Calculated properties

According to LDA, orthorhombic TiW2NbSi4 [Pmm2] (uniaxial strain ∥ [010]: -1%) has a DOS near EF (about ±0.2 eV) of 0.504 states/eV per atom.
At the rev-vdW-DF2 level, tetragonal MgCuO2 [P4mm] shows an E_f of -1.6 eV per atom.
According to PET-OMat-S (machine-learned potential), Nb2AlC MAX phase [P63/mmc] (+1.5% (0001) biaxial strain) has a strain energy Es of 4.693 meV per atom and an average of the two in-plane principal stresses (tension taken as positive) of 3.377 GPa.
At the rSCAN level, orthorhombic BaPb [Cmcm] (-0.8% (001) biaxial strain) shows a DOS near EF (about ±0.2 eV) of 0.345 states/eV per atom.
Experimentally, TiO2 (Pbca) has a volume of 10.72 Å³/atom (diffraction). At the GGA-PBEsol level, brookite TiO2 shows a volume per atom of 11 Å^3/atom.
At the r²SCAN level, tetragonal SrCaHf2O6 [P4/mmm] shows an E_f of -3.5 eV per atom.
According to PET-OMat-S (machine-learned potential), Bi2SbTe3 [P-3m1] (remark: doubtful: it relaxed to a cell whose proportions differ from the given one's by over 8%) has a bulk elastic modulus of 46 GPa.
At the GGA-PBEsol level, tetragonal ordered W0.5Mo0.5O3 [P4mm] (+1% (001) biaxial strain) shows a lattice parameter a of 5.357 Å, a c-axis lattice parameter of 3.930 Å, a crystallographic density Dx of 5.533 g/cm3, a ⟨dNN⟩ of 1.827 Å, a shortest O–neighbor distance in the first coordination shell of 1.721 Å and a maximum distance from O to its first-shell neighbors of 1.914 Å.
At the GGA-PBEsol level, trigonal K2GeF6 [P-3m1] (uniaxial strain ∥ [0001]: -1%) shows a strain energy Es of 0.413 meV per atom and an axial stress under uniaxial loading (tensile positive) of -0.440 GPa.
According to GGA-PBEsol, alpha-Ga4GeO8 [C2/m] (-1% (010) biaxial strain) has a mh* (harmonic average over directions) of 3.166 m_0, a strain energy Es of 2.174 meV per atom and an average of the two in-plane principal stresses (tension taken as positive) of -2.932 GPa.
At the GGA-PBEsol level, orthorhombic InGaAsSb [Pmm2] shows an E_f of -0.1 eV per atom.
According to GGA-PBEsol, tetragonal WO3 [P4/ncc] has an energy relative to the P21/c phase of 2.58 meV per atom.